Task: estimate the r2SCAN+rVV10 result for the Te_{I} defect (site 2 of 2) in K₂NaYI₆ (R3, No. 146) (1 in 18).
Answer: total spin moment ms of the cell 1 Bohr magnetons and highest spin magnetic moment among all atomic sites 0.605 Bohr magnetons

Task: estimate the r2SCAN+rVV10 result for Co substituting for Pd in SrPdAgGe2 (I-4m2) (1 in 5).
Answer: substitution energy 1.26 eV

Q: What does r²SCAN give for MnPt₄Zn₃ (Pmmm, No. 47)?
A: The mass per unit volume is 14.92 g/cm^3, the average nearest-neighbor distance ⟨dNN⟩ is 2.670 Å, the a-axis length is 3.506 Å, the lattice parameter b is 4.053 Å, the unit cell dimension c is 8.078 Å and the average distance from Pt to its 12 nearest neighbors is 2.738 Å.

Task: estimate the GGA-PBEsol result for the V_{P}[0] defect (site 3 of 4) in InAl₃P₄ (Pc, No. 7) (32-atom cell) (remark: doubtful: the moment doesn't fit the electron count, so bands are partly filled on this k-mesh).
Answer: total spin moment ms of the cell 0.549 Bohr magnetons and highest spin magnetic moment among all atomic sites 0.051 Bohr magnetons

Task: estimate the r2SCAN+SOC result for the Zn_{La}[0] defect (17-fold site) in La₃Au₃Zn₈ (P1̄, No. 2) (28-atom cell, from the pure elements) (remark: doubtful: it includes the strain energy of another functional's geometry).
Answer: formation energy 2.69 eV

Task: estimate the r²SCAN result for Zn₂Sn₂AsSb₃ (C2, No. 5).
Answer: atomic volume 29.9 Å³ per atom

Q: What does GGA-PBEsol give for VIrCoAl (F4̄3m, No. 216)?
A: The DOS within ~0.2 eV of EF is 0.573 states/eV per atom, the average vF is 1.861 10⁵ m/s, the DOS spin polarization near EF is 92.66 %, the Voigt–Reuss–Hill shear modulus is 91.94 GPa, the Hill-averaged Young's modulus is 243.9 GPa and the elastic constant C11 is 300.6 GPa.

Task: estimate the GGA-PBEsol result for the Sn_{Pd}[0] defect in Pt₆PdSn (P4/mmm, No. 123) (32-atom cell).
Answer: DOS within ~0.4 eV of EF 0.938 states/eV per atom

Task: estimate the HSE result for Pd₃Tl₂SeS (R3m, No. 160).
Answer: ΔHf -0.47 eV atom⁻¹

Task: estimate the r2SCAN+SOC result for the V_{Mo}[0] defect in TiMoAl₄ (I4̄m2, No. 119) (48-atom cell, from the pure elements) (remark: doubtful: it includes the strain energy of another functional's geometry).
Answer: formation energy 0.50 eV

Q: What does PET-MAD-S 1.6+D3(BJ) (machine-learned potential) give for CdAt₂ (R3̄m, No. 166)?
A: The ΔHf is -0.70 eV atom⁻¹.

Q: What does MACE-MPA-0 (machine-learned potential) give for orthorhombic perovskite NaOsO₃?
A: The Voigt–Reuss–Hill shear modulus is 69.41 GPa, the Hill-averaged Young's modulus is 179.8 GPa, the Poisson's ratio from the Hill-averaged bulk and shear moduli is 0.295, the isotropic aggregate VP is 5.531 km/s, the transverse wave speed cT in a polycrystalline solid is 2.981 km/s and the elastic-constant Debye temperature TD is 444.0 K.
As measured, it has a Debye temperature of 462.4 K (powder, calorimetric, relaxation calorimetry).

Q: What does SCAN+rVV10 give for the (110) surface of Zr4NiZn3 (P4/mmm) (11.5 Å film)?
A: The DOS within ~0.2 eV of EF is 0.964 states/eV per atom.

Q: What does r2SCAN+SOC give for the (112̄0) surface plane of Sc₄Pt₂AuAg (R3̄m, No. 166) (4.7 Å film) (remark: doubtful: it includes the strain energy of another functional's geometry)?
A: The surface energy σ is 1.19 J m⁻².

Q: What does AM05 give for the Cᵢ[0] defect in ScPd₅Te (P4/mmm, No. 123) (28-atom cell)?
A: The DOS within ~0.4 eV of EF is 0.463 states/eV per atom.

Q: What does GGA-PBEsol give for a neutral Nb vacancy in NbCo7 (Fm-3m) (32-atom cell)?
A: The DOS within ~0.4 eV of EF is 1.229 states/eV per atom, the DOS spin polarization near EF is -46.59 %, the total spin moment ms of the cell is 37.16 Bohr magnetons and the highest spin magnetic moment among all atomic sites is 1.708 Bohr magnetons.